First-principles data

## K4NaCl5 (C2/m)
DFT (PBE) results
lattice constant a: 14.61 Å
lattice constant b: 4.391 Å
lattice constant c: 10.80 Å
density: 1.964 g/cm³
mean distance to the nearest neighbour: 3.050 Å
β of the conventional cell: 119.5 °

## zinc germanium nitride (#160), -1% uniaxial strain parallel to [0001]
DFT (PBEsol) results
lattice constant a: 3.190 Å
lattice constant c: 15.60 Å
density: 6.016 g/cm³
mean distance to the nearest neighbour: 1.870 Å
shortest distance from Zn to its first shell of neighbours: 1.956 Å
longest distance from Zn to its first shell of neighbours: 2.063 Å

## MnNiF<sub>4</sub> (#65), (100) plane strained biaxially by +1.5%
DFT (PBEsol) results
lattice constant a: 6.616 Å
lattice constant b: 6.824 Å
lattice constant c: 3.194 Å
density: 4.368 g/cm³
mean distance to the nearest neighbour: 2.035 Å
shortest distance from Ni to its first shell of neighbours: 2.031 Å

## LaLi<sub>2</sub>In (#225)
DFT (PBEsol) results
lattice constant a: 7.029 Å
density: 5.118 g/cm³
mean distance to the nearest neighbour: 3.044 Å
shortest distance from In to its first shell of neighbours: 3.044 Å
longest distance from In to its first shell of neighbours: 3.044 Å

## SnPtTe<sub>4</sub> (#10), -1% uniaxial strain parallel to [010]
PBE+D3(BJ) results
lattice constant a: 5.401 Å
lattice constant b: 4.098 Å
lattice constant c: 7.284 Å
density: 8.492 g/cm³
mean distance to the nearest neighbour: 2.771 Å
shortest distance from Sn to its first shell of neighbours: 2.961 Å

## weberite Na<sub>2</sub>CoGaF<sub>7</sub>
PBE+U results
lattice constant a: 7.292 Å
lattice constant b: 10.40 Å
lattice constant c: 7.612 Å

## cubic perovskite CaHfO3 (Pm-3m), at 3 GPa
DFT (PBEsol) results
lattice constant a: 4.040 Å
density: 6.712 g/cm³
mean distance to the nearest neighbour: 2.187 Å
shortest distance from O to its first shell of neighbours: 2.020 Å
longest distance from O to its first shell of neighbours: 2.020 Å
change in volume: -1.609 %

## K<sub>4</sub>Li<sub>2</sub>AsP (#38), (001) plane strained biaxially by -1.5%
DFT (PBE) results
lattice constant a: 5.848 Å
lattice constant b: 9.878 Å
lattice constant c: 8.096 Å
density: 1.961 g/cm³
mean distance to the nearest neighbour: 2.876 Å
shortest distance from Li to its first shell of neighbours: 2.397 Å

## MnOTe (#44), (001) plane strained biaxially by +1%
DFT (PBEsol) results
lattice constant a: 6.949 Å
lattice constant b: 6.949 Å
lattice constant c: 9.476 Å
density: 5.764 g/cm³
mean distance to the nearest neighbour: 2.160 Å
shortest distance from Te to its first shell of neighbours: 2.676 Å
observed: unstrained MnOTe (phase not stated): density 5.08 g/cm³ (powder)

## Zr<sub>3</sub>Ti<sub>2</sub>O<sub>10</sub> (#139), at a pressure of 4.5 GPa
DFT (PBE) results
lattice constant a: 3.523 Å
lattice constant c: 24.94 Å
density: 5.680 g/cm³
mean distance to the nearest neighbour: 2.145 Å
shortest distance from Zr to its first shell of neighbours: 2.178 Å
longest distance from Zr to its first shell of neighbours: 2.180 Å

## HfZrMo<sub>2</sub>N<sub>4</sub> (#25), Pmm2 chemical order, 62% hetero-pairs
DFT (PBEsol) results
lattice constant a: 2.986 Å
lattice constant b: 5.491 Å
lattice constant c: 5.184 Å
density: 10.12 g/cm³
mean distance to the nearest neighbour: 2.193 Å

## Bi<sub>2</sub>RuFeO<sub>6</sub> (#146), (0001) plane strained biaxially by +1.2%
DFT (PBE) results
remark: not the ground state
lattice constant a: 5.731 Å
lattice constant c: 13.61 Å
density: 8.632 g/cm³
mean distance to the nearest neighbour: 2.094 Å
shortest distance from Fe to its first shell of neighbours: 1.990 Å
longest distance from Fe to its first shell of neighbours: 2.193 Å

## BaSrZr<sub>2</sub>S<sub>6</sub> (#187)
DFT (PBE) results
lattice constant a: 6.839 Å
lattice constant c: 6.233 Å
density: 3.944 g/cm³
mean distance to the nearest neighbour: 2.730 Å

## Zn3Bi2 (Pn-3m), at 3 GPa
DFT (PBEsol) results
lattice constant a: 6.317 Å
density: 8.092 g/cm³
mean distance to the nearest neighbour: 2.735 Å
shortest distance from Zn to its first shell of neighbours: 2.735 Å
longest distance from Zn to its first shell of neighbours: 2.735 Å
change in volume: -5.709 %

## ferroelectric CDP, (001) plane strained biaxially by -0.8%
DFT (PBEsol) results
lattice constant a: 4.835 Å
lattice constant b: 6.216 Å
lattice constant c: 7.875 Å
density: 3.337 g/cm³
mean distance to the nearest neighbour: 1.454 Å
shortest distance from P to its first shell of neighbours: 1.516 Å
observed: CsH2PO4 (P21): a = 7.899, b = 6.294, c = 4.898 Å (100 K, on the paper's own axes); unstrained CsH2PO4 (P21/m): density 3.304 g/cm³ (298 K)

## Hf2CSi (Pmmn), at 3 GPa
r2SCAN meta-GGA results
lattice constant a: 3.241 Å
lattice constant b: 5.076 Å
lattice constant c: 7.482 Å
density: 10.71 g/cm³
mean distance to the nearest neighbour: 2.334 Å
mean distance from the Hf site to its 2 nearest neighbours: 2.255 Å

## Ba<sub>2</sub>RuMnBi<sub>4</sub> (#119), (001) plane strained biaxially by +0.5%
DFT (PBE) results
remark: doubtful
lattice constant a: 4.627 Å
lattice constant c: 23.42 Å
density: 8.390 g/cm³
mean distance to the nearest neighbour: 3.070 Å
shortest distance from Bi to its first shell of neighbours: 2.694 Å
longest distance from Bi to its first shell of neighbours: 3.272 Å

## CsCoNO<sub>4</sub> (#33)
PBE+U results
lattice constant a: 9.372 Å
lattice constant b: 8.638 Å
lattice constant c: 5.117 Å

## Ge<sub>3</sub>SSe<sub>2</sub> (#164), at a pressure of 3 GPa
DFT (PBEsol) results
lattice constant a: 3.826 Å
lattice constant c: 9.362 Å
density: 5.707 g/cm³
mean distance to the nearest neighbour: 2.691 Å
mean distance from the Ge site to its 6 nearest neighbours: 2.705 Å

## Na<sub>2</sub>TaNbO<sub>6</sub> (#25), at a pressure of 12 GPa
r2SCAN meta-GGA results
lattice constant a: 3.867 Å
lattice constant b: 7.734 Å
lattice constant c: 3.908 Å
density: 5.907 g/cm³
mean distance to the nearest neighbour: 2.035 Å
shortest distance from O to its first shell of neighbours: 1.846 Å

## orthorhombic SRO, -3% uniaxial strain parallel to [001]
DFT (PBEsol) results
lattice constant a: 5.580 Å
lattice constant b: 7.868 Å
lattice constant c: 5.367 Å
density: 6.672 g/cm³
mean distance to the nearest neighbour: 2.068 Å
shortest distance from O to its first shell of neighbours: 1.971 Å
observed: SrRuO3 (orthorhombic perovskite (GdFeO3 type), Pnma): a = 5.567, b = 5.53, c = 7.845 Å (300 K, Pbnm setting, x-ray and neutron diffraction, on the paper's own axes); unstrained SrRuO3 (orthorhombic perovskite, Pnma): density 6518 kg/m³

## Pb<sub>3</sub>ZrTi<sub>2</sub>O<sub>9</sub> (#25), +1.5% uniaxial strain parallel to [100]
DFT (PBEsol) results
lattice constant a: 4.023 Å
lattice constant b: 11.77 Å
lattice constant c: 4.223 Å
density: 7.910 g/cm³
mean distance to the nearest neighbour: 2.024 Å
shortest distance from Pb to its first shell of neighbours: 2.476 Å

## TaMoSe<sub>4</sub> (#187), (0001) plane strained biaxially by +2%
PBE+D3(BJ) results
lattice constant a: 3.430 Å
lattice constant c: 12.25 Å
density: 7.887 g/cm³
mean distance to the nearest neighbour: 2.575 Å
shortest distance from Ta to its first shell of neighbours: 2.593 Å
longest distance from Ta to its first shell of neighbours: 2.593 Å

## Li<sub>2</sub>SrTa<sub>2</sub>S<sub>7</sub> (#139)
DFT (PBE) results
lattice constant a: 4.879 Å
lattice constant c: 21.04 Å
density: 4.561 g/cm³
mean distance to the nearest neighbour: 2.494 Å
shortest distance from Sr to its first shell of neighbours: 3.357 Å
longest distance from Sr to its first shell of neighbours: 3.450 Å

## CsLiZnF<sub>4</sub> (#123), at a pressure of 2 GPa
r2SCAN meta-GGA results
lattice constant a: 3.997 Å
lattice constant c: 6.742 Å
density: 4.335 g/cm³
mean distance to the nearest neighbour: 2.140 Å
shortest distance from F to its first shell of neighbours: 1.939 Å
longest distance from F to its first shell of neighbours: 1.999 Å

## SmMnB<sub>3</sub>Si (#55)
DFT (PBE) results
lattice constant a: 6.320 Å
lattice constant b: 12.26 Å
lattice constant c: 3.613 Å

## CuAgCr<sub>2</sub>Ti<sub>2</sub>S<sub>8</sub> (#44)
r2SCAN meta-GGA results
lattice constant a: 7.089 Å
lattice constant b: 7.200 Å
lattice constant c: 10.07 Å
density: 4.057 g/cm³
mean distance to the nearest neighbour: 2.358 Å
shortest distance from Ag to its first shell of neighbours: 2.410 Å

## hexagonal molybdenum phosphide, (0001) plane strained biaxially by -1%
DFT (PBEsol) results
lattice constant a: 3.177 Å
lattice constant c: 3.196 Å
density: 7.543 g/cm³
mean distance to the nearest neighbour: 2.433 Å
shortest distance from Mo to its first shell of neighbours: 2.433 Å
longest distance from Mo to its first shell of neighbours: 2.433 Å
observed: unstrained MoP (P-6m2): density 7.5 g/cm³; unstrained MoP (WC type, P-6m2): a = 3.23, c = 3.2 Å

## HgGeBr<sub>5</sub>Cl, two-dimensional (2D) nanosheet
DFT (PBEsol) results
lattice constant a: 6.605 Å
lattice constant b: 6.742 Å
mean distance to the nearest neighbour: 2.478 Å
height between the outermost atoms: 3.020 Å

## La<sub>2</sub>OSe<sub>2</sub> (#14), (001) plane strained biaxially by +0.8%
DFT (PBEsol) results
lattice constant a: 8.952 Å
lattice constant b: 7.454 Å
lattice constant c: 7.315 Å
density: 6.235 g/cm³
mean distance to the nearest neighbour: 2.633 Å
shortest distance from La to its first shell of neighbours: 2.393 Å

## rock-salt zirconium mononitride
DFT (PBEsol) results
lattice constant a: 4.552 Å
density: 7.409 g/cm³
mean distance to the nearest neighbour: 2.276 Å
observed: a = 4.57 Å, density 7.29 g/cm³

## La2Ni5Cu5 (Amm2)
DFT (PBE) results
lattice constant a: 8.125 Å
lattice constant b: 5.083 Å
lattice constant c: 8.752 Å
density: 8.168 g/cm³
mean distance to the nearest neighbour: 2.552 Å
shortest distance from Ni to its first shell of neighbours: 2.452 Å